## RbPtNiF5 (Imma)
PBE+U results
magnetization M: 0.00 μB per atom

## ordered MnSe₀.₇₅Te₀.₂₅ (#25), uniaxial [100] strain of -3.6%
r2SCANh results
magnetization M: 0.00 μB per atom

## EuO₂Sr (#10), uniaxial [001] strain of +2.4%
HSEsol results
magnetization M: 1.75 μB per atom

## cubic perovskite BaRuO3 (Pm-3m)
revTPSS results
magnetization M: 0.43 μB per atom
lab value: saturation moment per atom 0.16 μB (3C cubic perovskite)

## Fe3Co2Mn (P4/mmm), -3% biaxial strain in the (001) plane
PBE results
magnetization M: 1.98 μB per atom

## Fe₂MnNi₉ (#65), under biaxial strain of +3% in the (100) plane
LAK results
magnetization M: 1.39 μB per atom

## Mn₃S₂Te (#156)
optB86b-vdW results
remark: not the ground state
magnetization M: 2.41 μB per atom

## Ba₂MnO₆Zr (#123)
PBE results
magnetization M: 0.30 μB per atom

## CoNb (#221), uniaxial [111] strain of +1%
rSCAN results
magnetization M: 0.00 μB per atom

## spinel Co₃O₄, at p = 4.5 GPa
optB88-vdW results
magnetization M: 0.00 μB per atom

## Cu3Au-type MnNi₃, +2% [111] uniaxial strain, lateral dimensions fixed
PBE results
magnetization M: 1.22 μB per atom
lab value: unstrained MnNi3 (Cu3Au(L1_2) type, ordered, Pm-3m): saturation moment per atom 1.1 μB (extrapolated to 0 K, highest reported value)

## FeLaS₃ (#221)
LDA results
magnetization M: 0.51 μB per atom

## L12 Fe3Ga (Pm-3m), -1.5% uniaxial strain along [001]
PBEsol results
magnetization M: 1.74 μB per atom

## CrTe2, sheet
PBE results
magnetization M: 0.80 μB per atom

## O₈RuV₃ (#65)
PBEsol results
magnetization M: 0.04 μB per atom

## bcc Fe (#229), under biaxial strain of +2% in the (001) plane, other dimensions fixed
PBE results
magnetization M: 2.26 μB per atom
lab value: unstrained Fe (bcc, Im-3m): saturation moment per atom 2.2 μB

## LaGdV2O6 (P4/mmm)
PBEsol+U results
remark: not the ground state; doubtful
magnetization M: 0.93 μB per atom

## CrN₅Ti₂Zr₂ (#71), uniaxial [100] strain of +1.5%
PBEsol results
magnetization M: 0.27 μB per atom

## Mn2Co3Ni3 (Pmm2), +4.5% shear strain between [100] and [001]
PBEsol results
magnetization M: 0.86 μB per atom

## LuVIn (Fmm2)
LDA results
magnetization M: 0.00 μB per atom

## CoCu₂Se₄Sn (#121), under biaxial strain of +2.4% in the (110) plane
r²SCAN results
magnetization M: 0.35 μB per atom

## MoSe₆Sn₂ (#12)
LDA results
magnetization M: 0.00 μB per atom

## NiO (#225), under biaxial strain of +1% in the (001) plane
PBEsol results
remark: not the ground state
magnetization M: 0.57 μB per atom

## Co₃Ge₃MnPb (#146)
optB88-vdW results
magnetization M: 0.28 μB per atom

## InTe₄V (#187), AFM, alternating (101̄0) planes
PBE+D3(BJ) results
magnetization M: 0.00 μB per atom

## VCr2AlO6 (R3), +1% biaxial strain in the (0001) plane
HSEsol results
remark: not the ground state
magnetization M: 0.80 μB per atom

## IrMn₂Pd (#12), under biaxial strain of -1% in the (001) plane
PBE results
magnetization M: 0.00 μB per atom

## CoNi₂Pt₃Si₃ (#119)
TPSS results
magnetization M: 0.07 μB per atom

## FOV (#14), uniaxial [001] strain of -0.5%
PBEsol results
magnetization M: 0.67 μB per atom

## Co₂IrNi (#123), at p = 16 GPa
WC results
magnetization M: 0.85 μB per atom

## B2 FeRh, under biaxial strain of -3% in the (001) plane
PBEsol results
magnetization M: 2.07 μB per atom
lab value: unstrained FeRh (CsCl-type, Pm-3m): saturation moment per atom 1.85 μB (polycrystal, 52.0 at.% Rh; high-temperature ferromagnetic phase, extrapolated to 0 K, magnetization)

## VMoSSe3 (P3m1)
rVV10 results
magnetization M: 0.16 μB per atom